orthorhombic MoVSe$_{4}$ (space group Pmma, no. 51) was studied in PBEsol+DMFT, where its theoretical E$_{gap}$ equals 0.0 eV.

Within HISS, a film, in (10$\bar{1}$0) orientation, of TaCrGe (thickness: approx. 12 Å, indexing: ordered cell, substitution: W for outermost Ta) is found to have a theoretical E$_{gap}$ of 0.0 eV.

Ge-site Zn (5-fold site) in orthorhombic Y$_{2}$Cu$_{4}$AlGe$_{3}$ (space group C222, no. 21) (1/9 substitution) was studied in r2SCAN, where its lattice parameter a equals 5.685 Å, its b-axis length equals 5.670 Å, its lattice constant c equals 10.32 Å, its average distance from the dopant site to its 5 nearest neighbors equals 2.427 Å and its relative variation of the volume per atom equals 0.059 %.

The (001) surface of ZrSi2O6 (space group C2/c) (5.1 Å film) was studied in r2SCAN+rVV10, where its theoretical minimum direct band gap equals 3.952 eV.

Experimentally, Mn3N2 (I4/mmm) has an ordered moment of 3.4 μB (for Mn, 11 K, neutron powder diffraction). Within LDA, rhombohedral Mn$_{3}$N$_{2}$ (space group R$\bar{3}$c, no. 167) is found to have a density of states N(E) averaged over approximately E$_{F}$ ± 0.2 eV of 1.030 states/eV per atom, a degree of spin polarisation around E$_{F}$ of -41.30 % and a maximum spin magnetic moment on a single atom of 1.699 μ_B.

a (100)-oriented orthorhombic Co$_{2}$PtNi$_{4}$ surface (space group Imm2, no. 44) (t$_{film}$ = 5.1 Å) was studied in PBEsol, where its density of states N(E) averaged over approximately E$_{F}$ ± 0.2 eV equals 1.504 states/eV per atom, its degree of spin polarisation around E$_{F}$ equals -76.59 % and its maximum spin magnetic moment on a single atom equals 2.034 μ_B.

A neutral O vacancy (next to 1 Mo) in orthorhombic Sr$_{4}$MoAlO$_{8}$ (space group Cmmm, no. 65) (28 atoms per supercell) was studied in HSE06 (remark: doubtful: differences from other cells or methods may come from unequal k-meshes, smearings or other settings), where its maximum spin magnetic moment on a single atom equals 1.231 μ_B.

hexagonal Sc$_{3}$Zr$_{3}$MnSb$_{2}$ (space group P$\bar{6}$2m, no. 189) was studied in r2SCAN, where its volume equals 23 Å^3/atom.